First-principles data

At the DFT (r2SCAN) level, Sr₂ZrTiO₆ [Fm3̄m] shows a volume per atom of 13.1 Å3/atom. At the PET-MAD-S 1.6 (machine-learned potential) level, Au₂In [Amm2] shows a volume per atom of 19.7 Å3/atom. According to DFT (PBEsol), SrFe₂TiO₆ [R32] has a volume per atom of 10.4 Å3/atom. At the MACE-MPA-0 (machine-learned potential) level, NaH₂PO₃Te [Cm] (remark: doubtful: it relaxed to a cell whose proportions differ from the given one's by over 8%) shows a volume per atom of 16.4 Å3/atom. At the DFT (PBE) level, Cd2SnGeO6 [R3] (at 8 GPa) shows a volume per atom of 11.2 Å3/atom. At the DFT (r2SCAN) level, CdZnS₂ [R3m] (uniaxial strain ∥ [0001]: -0.8%) shows a volume per atom of 22.3 Å3/atom. At the DFT (PBE) level, ScHf2Nb [Pmm2] (-0.75% biaxial strain in the (001) plane) shows a volume per atom of 21.4 Å3/atom. In experiments on unstrained CdSe (P63mc), the volume is 28.05 Å³/atom (diffraction). According to bond-order (force field), wurtzite cadmium selenide [P6₃mc] (-2.4% (0001) biaxial strain) has a volume per atom of 26.8 Å3/atom. As measured, P2O3 (P21/m) has a volume of 16.60 Å³/atom (diffraction). At the r2SCAN+D3(BJ) level, P2O3 [Fd-3m] shows a volume per atom of 16.5 Å3/atom. At the DFT (PBE) level, Au₂PbPSb [Amm2] shows a volume per atom of 26.6 Å3/atom. According to optB88-vdW, La₂Co₂GaAs [Imm2] has a volume per atom of 21.0 Å3/atom. According to PET-OMat-S (machine-learned potential), TiSiC₂ [R3m] has a volume per atom of 11.9 Å3/atom. In experiments on TiH2 (Fm-3m) at ambient pressure, the volume is 7.42 Å³/atom (diffraction). According to DFT (PBE), cubic titanium hydride (at 4.5 gigapascals) has a volume per atom of 7.0 Å3/atom. According to DFT (PBE), Ga7N3As3Bi [R3m] has a volume per atom of 19.3 Å3/atom. At the SevenNet-l3i5 (machine-learned potential) level, AgNiCu₂ [P4mm] shows a volume per atom of 13.3 Å3/atom. Experimentally, unstrained BaGa2H2 (P-3m1) has a volume of 17.40 Å³/atom (diffraction). At the rev-vdW-DF2 level, BaGa₂H₂ [P3̄m1] (uniaxial strain ∥ [0001]: +3%) shows a volume per atom of 17.6 Å3/atom. Experimentally, unstrained BaTiO3 (R3m) has a volume of 12.85 Å³/atom (diffraction). According to DFT (PBE), barium titanate [C222₁] (uniaxial strain ∥ [001]: +0.5%) has a volume per atom of 13.9 Å3/atom. At the GFN1-xTB (tight binding) level, TaSi₃CGe₃ [Cm] shows a volume per atom of 19.0 Å3/atom. According to r2SCAN+D3(BJ), WTiS₃Se [P3m1] has a volume per atom of 19.1 Å3/atom. Experiment gives unstrained Sr3Ti2O7 (I4/mmm) a volume of 12.92 Å³/atom (diffraction). According to PET-OMat-S (machine-learned potential), Ruddlesden–Popper Sr₃Ti₂O₇ (uniaxial strain ∥ [110]: -2.4%) has a volume per atom of 13.1 Å3/atom. According to DFT-LDA, HgGaSSe [P6̄m2] (remark: doubtful: it relaxed to a cell whose proportions differ from the given one's by over 8%) has a volume per atom of 24.6 Å3/atom. At the PBEsol+SOC level, Mg₂SbI [P6̄m2] (at 0.5 gigapascals) shows a volume per atom of 27.7 Å3/atom. According to DFT (PBE), Y₃Mn₆NiC₂ [P6₃/mmc] has a volume per atom of 14.0 Å3/atom. According to MACE-MPA-0 (machine-learned potential), PbZn₄Se₅ [I4/mmm] has a volume per atom of 21.8 Å3/atom.